First-principles data

Q: What does DFT-r2SCAN give for hexagonal YAgO2 (P63/mmc)?
A: The lattice parameter a is 3.504 Å, the c-axis lattice parameter is 12.41 Å, the ρ is 5.760 g/cm^3, the mean distance to the closest neighbouring atom is 2.113 Å, the shortest Y–X distance (X in the first shell) is 2.276 Å and the longest Y bond length in the first coordination shell is 2.276 Å.

Q: What does DFT-r2SCAN give for trigonal CdZn5S4Se2 (P3m1) (at 1 GPa)?
A: The lattice parameter a is 3.905 Å, the c-axis lattice parameter is 19.28 Å, the ρ is 4.731 g/cm^3, the mean distance to the closest neighbouring atom is 2.352 Å, the shortest Se–X distance (X in the first shell) is 2.419 Å and the longest Se bond length in the first coordination shell is 2.620 Å.

Q: What does DFT-r2SCAN give for rhombohedral ordered Zr0.25Ti0.75S2 (R-3m) (at 1.5 GPa)?
A: The lattice parameter a is 6.903 Å, the c-axis lattice parameter is 17.60 Å, the ρ is 3.369 g/cm^3, the mean distance to the closest neighbouring atom is 2.436 Å, the shortest Zr–X distance (X in the first shell) is 2.538 Å and the longest Zr bond length in the first coordination shell is 2.538 Å.

Q: What does DFT-r2SCAN give for tetragonal Cs2CaI4 (I4/mmm)?
A: The lattice parameter a is 6.130 Å, the c-axis lattice parameter is 19.30 Å, the ρ is 3.726 g/cm^3, the mean distance to the closest neighbouring atom is 3.300 Å, the shortest Ca–X distance (X in the first shell) is 3.065 Å and the longest Ca bond length in the first coordination shell is 3.125 Å.

Q: What does DFT-r2SCAN give for CaTiPt2Al (I-4m2)?
A: The lattice parameter a is 4.117 Å, the c-axis lattice parameter is 11.36 Å, the ρ is 8.710 g/cm^3 and the mean distance to the closest neighbouring atom is 2.681 Å.

When AlSCl (orthorhombic) is measured, the density is 1.87 g/cm³.
Q: What does r²SCAN+D3(BJ) give for monoclinic AlSCl (C2/m)?
A: The lattice parameter a is 13.63 Å, the lattice constant b is 3.644 Å, the c-axis lattice parameter is 6.448 Å, the ρ is 2.220 g/cm^3, the mean distance to the closest neighbouring atom is 2.155 Å and the lattice angle β of the conventional cell is 118.0 degrees.

Q: What does DFT-r2SCAN give for rhombohedral ordered Mg0.5Hg0.5S (R3m) (at 1 GPa)?
A: The lattice parameter a is 4.086 Å, the c-axis lattice parameter is 19.84 Å, the ρ is 5.020 g/cm^3, the mean distance to the closest neighbouring atom is 2.466 Å, the shortest Hg–X distance (X in the first shell) is 2.542 Å and the longest Hg bond length in the first coordination shell is 2.549 Å.

Task: estimate the DFT-HSE06 result for tetragonal KNa2VO4 (I-42m).
Answer: lattice parameter a 5.718 Å, c-axis lattice parameter 7.461 Å, ρ 2.723 g/cm^3, mean distance to the closest neighbouring atom 1.991 Å, shortest Na–X distance (X in the first shell) 2.296 Å and longest Na bond length in the first coordination shell 2.296 Å

Task: estimate the DFT-r2SCAN result for monoclinic RhCuTe4 (P2/m) (-0.8% uniaxial strain along [100]).
Answer: lattice parameter a 5.368 Å, lattice constant b 3.979 Å, c-axis lattice parameter 7.203 Å, ρ 7.306 g/cm^3, mean distance to the closest neighbouring atom 2.623 Å and shortest Cu–X distance (X in the first shell) 2.582 Å

Task: estimate the DFT-r2SCAN result for monoclinic RbK2InCl4 (P2/m) (-0.75% biaxial strain in the (001) plane).
Answer: lattice parameter a 7.743 Å, lattice constant b 4.480 Å, c-axis lattice parameter 7.937 Å, ρ 2.680 g/cm^3, mean distance to the closest neighbouring atom 3.161 Å and shortest In–X distance (X in the first shell) 3.220 Å

Measurements on FeS2 (Pa-3) find a = 5.42 Å (C2 (pyrite type), diffraction) and a density of 4.9 g/cm³ (pyrite, mean specific gravity of gem material).
Task: estimate the DFT-r2SCAN result for iron pyrite (FeS2).
Answer: lattice parameter a 5.403 Å, ρ 5.052 g/cm^3, mean distance to the closest neighbouring atom 2.188 Å, shortest S–X distance (X in the first shell) 2.152 Å and longest S bond length in the first coordination shell 2.258 Å

Task: estimate the DFT-r2SCAN result for V3Ru (Immm).
Answer: lattice parameter a 2.964 Å, lattice constant b 4.185 Å, c-axis lattice parameter 8.486 Å, ρ 8.008 g/cm^3 and mean distance to the closest neighbouring atom 2.564 Å

Task: estimate the DFT-PBEsol result for tetragonal Y2O2Te (I4/mmm) (at 10 GPa).
Answer: lattice parameter a 3.792 Å, c-axis lattice parameter 11.76 Å, ρ 6.628 g/cm^3, mean distance to the closest neighbouring atom 2.399 Å, shortest O–X distance (X in the first shell) 2.183 Å and longest O bond length in the first coordination shell 2.183 Å

Q: What does DFT-r2SCAN give for tetragonal In2BP3 (I-4m2)?
A: The lattice parameter a is 3.771 Å, the c-axis lattice parameter is 17.22 Å, the ρ is 4.523 g/cm^3, the mean distance to the closest neighbouring atom is 2.317 Å, the shortest P–X distance (X in the first shell) is 2.151 Å and the longest P bond length in the first coordination shell is 2.483 Å.

Task: estimate the DFT-r2SCAN result for tetragonal PdNi2Al3 (P4/mmm).
Answer: lattice parameter a 2.905 Å, c-axis lattice parameter 8.942 Å, ρ 6.707 g/cm^3 and mean distance to the closest neighbouring atom 2.514 Å

Task: estimate the DFT-HSE06 result for orthorhombic CsTlGeCl5Br (Imm2).
Answer: lattice parameter a 7.200 Å, lattice constant b 7.509 Å, c-axis lattice parameter 10.38 Å, ρ 3.948 g/cm^3 and mean distance to the closest neighbouring atom 2.598 Å

Experimentally, unstrained SrMn2Sb2 (trigonal CaAl2Si2-type, P-3m1) has a = 4.589, c = 7.753 Å (300 K, hexagonal setting, powder XRD).
Task: estimate the DFT-PBEsol result for trigonal SrMn2Sb2 (P-3m1) (-1% biaxial strain in the (0001) plane) (remark: not the ground state).
Answer: lattice parameter a 4.217 Å, c-axis lattice parameter 7.959 Å, ρ 5.976 g/cm^3, mean distance to the closest neighbouring atom 2.738 Å, shortest Sr–X distance (X in the first shell) 3.271 Å and longest Sr bond length in the first coordination shell 3.271 Å

Q: What does DFT-r2SCAN give for tetragonal ordered Ge0.75Si0.25 (P-4m2)?
A: The lattice parameter a is 3.967 Å, the c-axis lattice parameter is 5.600 Å, the ρ is 4.635 g/cm^3, the mean distance to the closest neighbouring atom is 2.419 Å, the shortest Si–X distance (X in the first shell) is 2.409 Å and the longest Si bond length in the first coordination shell is 2.409 Å.

Q: What does DFT-HSE06 give for rhombohedral ordered Hg0.2Zn0.8Te (R3m) (at 2 GPa)?
A: The lattice parameter a is 4.342 Å, the c-axis lattice parameter is 53.37 Å, the ρ is 6.288 g/cm^3, the mean distance to the closest neighbouring atom is 2.642 Å, the shortest Zn–X distance (X in the first shell) is 2.620 Å and the longest Zn bond length in the first coordination shell is 2.646 Å.

Q: What does DFT-r2SCAN give for tetragonal YGaN2 (P-4m2)?
A: The lattice parameter a is 3.474 Å, the c-axis lattice parameter is 4.857 Å, the ρ is 5.288 g/cm^3 and the mean distance to the closest neighbouring atom is 2.073 Å.

In experiments on SnO2 (P42/mnm), a = 4.74, c = 3.19 Å (rutile) and the density is 7 g/cm³ (288 to 298 K).
Q: What does DFT-HSE06 give for rutile SnO2 (P42/mnm)?
A: The lattice parameter a is 4.755 Å, the c-axis lattice parameter is 3.188 Å, the ρ is 6.942 g/cm^3, the mean distance to the closest neighbouring atom is 2.059 Å, the shortest Sn–X distance (X in the first shell) is 2.059 Å and the longest Sn bond length in the first coordination shell is 2.060 Å.

Q: What does DFT-r2SCAN give for monoclinic Cu2ZnSnSe3S (Cm)?
A: The lattice parameter a is 7.919 Å, the lattice constant b is 7.964 Å, the c-axis lattice parameter is 6.886 Å, the ρ is 5.418 g/cm^3, the mean distance to the closest neighbouring atom is 2.362 Å and the lattice angle β of the conventional cell is 125.0 degrees.

Q: What does DFT-r2SCAN give for tetragonal ordered Mg0.5Cd0.5SnAs2 (I-4)?
A: The lattice parameter a is 6.118 Å, the c-axis lattice parameter is 11.97 Å, the ρ is 4.996 g/cm^3 and the mean distance to the closest neighbouring atom is 2.624 Å.

Q: What does DFT-r2SCAN give for Be2SSe (P-4m2) (-1.6% uniaxial strain along [110])?
A: The lattice parameter a is 3.531 Å, the c-axis lattice parameter is 5.041 Å, the ρ is 3.411 g/cm^3, the mean distance to the closest neighbouring atom is 2.150 Å, the shortest Be–X distance (X in the first shell) is 2.131 Å and the longest Be bond length in the first coordination shell is 2.209 Å.

Q: What does DFT-r2SCAN give for orthorhombic Sr2ZnO3 (Pnma)?
A: The lattice parameter a is 7.222 Å, the lattice constant b is 3.485 Å, the c-axis lattice parameter is 13.92 Å, the ρ is 5.472 g/cm^3, the mean distance to the closest neighbouring atom is 2.164 Å and the shortest O–X distance (X in the first shell) is 1.961 Å.

Task: estimate the DFT-HSE06 result for rhombohedral Ag2PbCdCl6 (R3).
Answer: lattice parameter a 6.997 Å, c-axis lattice parameter 18.81 Å, ρ 4.673 g/cm^3 and mean distance to the closest neighbouring atom 2.676 Å

Task: estimate the DFT-HSE06 result for Cu2Ga2STe3 (C2) (-1% biaxial strain in the (001) plane).
Answer: lattice parameter a 12.82 Å, lattice constant b 5.851 Å, c-axis lattice parameter 5.922 Å, ρ 5.669 g/cm^3, mean distance to the closest neighbouring atom 2.423 Å and shortest Ga–X distance (X in the first shell) 2.337 Å

Q: What does rVV10 give for rhombohedral TlSnCl3 (R-3)?
A: The lattice parameter a is 8.051 Å, the c-axis lattice parameter is 16.92 Å, the ρ is 4.505 g/cm^3 and the mean distance to the closest neighbouring atom is 2.792 Å.

Q: What does DFT-r2SCAN give for rhombohedral Ta2VFe3 (R-3m) (remark: doubtful)?
A: The lattice parameter a is 4.903 Å, the c-axis lattice parameter is 11.89 Å, the ρ is 11.68 g/cm^3, the mean distance to the closest neighbouring atom is 2.571 Å and the average distance between Fe and its 12 nearest neighbours is 2.655 Å.

Task: estimate the DFT-r2SCAN result for rhombohedral ordered In0.4Al0.6P0.8As0.2 (R3m).
Answer: lattice parameter a 4.014 Å, c-axis lattice parameter 49.47 Å, ρ 3.675 g/cm^3 and mean distance to the closest neighbouring atom 2.434 Å

Q: What does DFT-r2SCAN give for orthorhombic GaAl2N3 (Immm) (-0.75% biaxial strain in the (010) plane)?
A: The lattice parameter a is 2.878 Å, the lattice constant b is 4.129 Å, the c-axis lattice parameter is 8.640 Å, the ρ is 5.360 g/cm^3, the mean distance to the closest neighbouring atom is 2.016 Å and the shortest Ga–X distance (X in the first shell) is 2.064 Å.

Q: What does DFT-r2SCAN give for rhombohedral Mg3Zr2 (R-3m) (+1% biaxial strain in the (0001) plane)?
A: The lattice parameter a is 3.259 Å, the c-axis lattice parameter is 38.68 Å, the ρ is 3.576 g/cm^3, the mean distance to the closest neighbouring atom is 3.149 Å, the shortest Mg–X distance (X in the first shell) is 3.196 Å and the longest Mg bond length in the first coordination shell is 3.259 Å.